PET-OMat-S (machine-learned potential) gives ordered Ga$_{0.5}$Al$_{0.5}$As$_{0.5}$Sb$_{0.5}$ (Pmm2) a G$_{VRH}$ of 32.80 GPa and an E$_{Hill}$ of 81.68 GPa.
DFT-PBE predicts that CuNa$_{2}$F$_{4}$ (P2$_{1}$/c) (uniaxial strain ε = +1% along [010]) has a maximum local spin moment of 0.710 μB, a ΔE vs. the undeformed cell of 0.079 meV atom⁻¹ and a longitudinal stress in uniaxial tension (+) or compression (−) of 0.402 GPa.
DFT-PBEsol predicts that caesium tetrachloromercurate (P2$_{1}$) (-1.6% biaxial strain parallel to (010)) (remark: doubtful) has a directional harmonic mean hole mass ⟨1/m$_{h}$*⟩⁻¹ of 1.469 m_e.
SevenNet-0 (machine-learned potential) gives Ge2ZrHfO6 (P4/mmm) a min. optical phonon freq. at Γ (imag. as negative) of -292.6 cm-1.
Stillinger-Weber (force field) predicts that ZnCd3S4 (Cm) (+3% uniaxial strain along [001]) has a ΔE vs. the undeformed cell of 6.553 meV atom⁻¹ and a longitudinal stress in uniaxial tension (+) or compression (−) of 2.994 GPa.
DFT-PBEsol gives Sn$_{3}$Sr$_{2}$BaO$_{9}$ (P4/mmm) (uniaxial strain ε = +1.6% along [110]) a volume per atom of 13.7 Å^3/atom.
PBE0@PBE gives Cd4GeSiO8 (P3m1) a calculated minimum direct band gap of 3.431 eV.
DFT-PBE gives an isolated sheet of Bi$_{3}$Tl$_{2}$Pt$_{4}$Br$_{3}$ (constrained to the Pt$_{4}$Tl$_{2}$Bi$_{3}$I$_{3}$ lattice) (remark: doubtful) an IP of 4.93 eV.
DFT-r2SCAN predicts that SnFe$_{4}$Ti$_{2}$C (P4/mmm) (remark: doubtful) has a mean density of states in a window of roughly ±0.2 eV centred on E$_{F}$ of 0.131 states/eV per atom.
DFT (LDA) gives WNbS$_{3}$Se (P3m1) (-2.4% biaxial strain parallel to (0001)) a calculated band gap of 0.00 eV.
MS2 gives Al$_{4}$Ag$_{3}$ (Amm2) a mean density of states in a window of roughly ±0.2 eV centred on E$_{F}$ of 0.300 states/eV per atom.
MACE-MPA-0 (machine-learned potential) gives cuprite-type argentous oxide (remark: without LO-TO splitting) a maximum zone-center phonon frequency (no LO-TO splitting) of 479 cm-1. Measurements on it find a highest zone-centre phonon of 540 cm⁻¹ (powder, 300 K, far-infrared absorption).
DFT-r2SCAN gives SnNiMn$_{5}$Ge (Amm2) (uniaxial strain ε = -1% along [001]) a mean density of states in a window of roughly ±0.2 eV centred on E$_{F}$ of 0.717 states/eV per atom, a spin polarization near the Fermi level of -33.25 % and a maximum local spin moment of 3.243 μB.
DFT-PBE predicts that an isolated sheet of ordered W$_{0.5}$Mo$_{0.5}$Te$_{2}$ (isotropic in-plane strain of +0.8%) has an IP of 4.83 eV.
DFT-PBEsol predicts that RuPtNi₂Ge₄ (Pm, no. 6) (+1.5% biaxial strain parallel to (010), zero out-of-plane strain) has a mean density of states in a window of roughly ±0.2 eV centred on E$_{F}$ of 0.340 states/eV per atom.
DFT-PBEsol predicts that a sheet of SrSn3O4 has a calculated minimum direct band gap of 1.702 eV.
DFT-PBEsol gives Ru$_{6}$Ge$_{2}$Si (P$\bar{6}$) (+0.5% biaxial strain parallel to (0001)) a perpendicular strain ε$_{⊥}$ along the (0001) normal of -0.458 %.
DFT-r2SCAN gives ScAuGe (P63mc) (remark: doubtful) a mean density of states in a window of roughly ±0.2 eV centred on E$_{F}$ of 0.132 states/eV per atom.
DFT-PBE gives Al$_{2}$Ga$_{2}$Sc$_{3}$LuO$_{12}$ (R3) (uniaxial strain ε = +2.4% along [0001]) a min. optical phonon freq. at Γ (imag. as negative) of 112.3 cm-1.
DFT-PBE predicts that AlScY$_{2}$O$_{6}$ (Fm$\bar{3}$m) (constrained to the Y$_{2}$FeAlO$_{6}$ lattice) has a calculated minimum direct band gap of 2.741 eV.
DFT-PBE predicts that PbCoNb (F$\bar{4}$3m) (+1.5% biaxial strain parallel to (110)) (remark: without LO-TO splitting) has a maximum zone-center phonon frequency (no LO-TO splitting) of 218 cm-1.
DFT (LDA) predicts that zinc silicon nitride (P$\bar{6}$m2) has a volume per atom of 11.2 Å^3/atom.
vdW-DF2 gives Mo$_{4}$W$_{2}$TaTi (P4/mmm) (+0.75% biaxial strain parallel to (001)) a volume per atom of 17.2 Å^3/atom.
revPBE gives OsMnTi$_{2}$ (Fm$\bar{3}$m) (external pressure of 4.5 GPa) a calculated band gap of 0.00 eV.
DFT-PBE predicts that tin monocarbide (Fm$\bar{3}$m) has a volume per atom of 13.9 Å^3/atom.
SevenNet-l3i5 (machine-learned potential) predicts that hcp zinc metal (P6$_{3}$/mmc) (+1.5% biaxial strain parallel to (11$\bar{2}$0)) has a volume per atom of 15.7 Å^3/atom. In the lab, unstrained Zn (P63/mmc) shows a volume of 15.21 Å³/atom (diffraction).
DFT-PBEsol predicts that NiCu (P-6m2) has a mass per unit volume of 9.416 g/cc, a nearest-neighbor distance averaged over all atoms of 2.465 Å, a unit-cell parameter a of 2.465 Å, a cell length c of 4.096 Å and a shortest interatomic distance involving Ni of 2.465 Å.
DFT-PBEsol predicts that LiCaSb (P4/nmm) (+3% biaxial strain in the (001) plane, other dimensions held) (remark: without LO-TO splitting) has a maximum zone-center phonon frequency (no LO-TO splitting) of 355 cm-1.
GFN1-xTB (tight binding) gives Si$_{5}$C$_{3}$Ge$_{2}$ (Cm) (+3.6% [001] uniaxial strain, lateral dimensions fixed) (remark: doubtful: this method may have relaxed the cell to another structure than the given one) a mean density of states in a window of roughly ±0.2 eV centred on E$_{F}$ of 0.260 states/eV per atom, a ΔE vs. the undeformed cell of 10.65 meV atom⁻¹ and a longitudinal stress in uniaxial tension (+) or compression (−) of 6.088 GPa.
optB88-vdW predicts that K$_{3}$Sb$_{2}$Cl$_{9}$ (P321) (-1.5% biaxial strain parallel to (0001)) has an electron effective mass of 0.97 m_e.
LAK predicts that an isolated sheet of AlInO$_{3}$ has a calculated minimum direct band gap of 2.090 eV.
PBE0 predicts that silver chromium diselenide (R3m) has a calculated band gap of 1.56 eV. As measured, it has a band gap of 0.5 eV (ordered layered phase, single crystal, optical conductivity from reflectivity).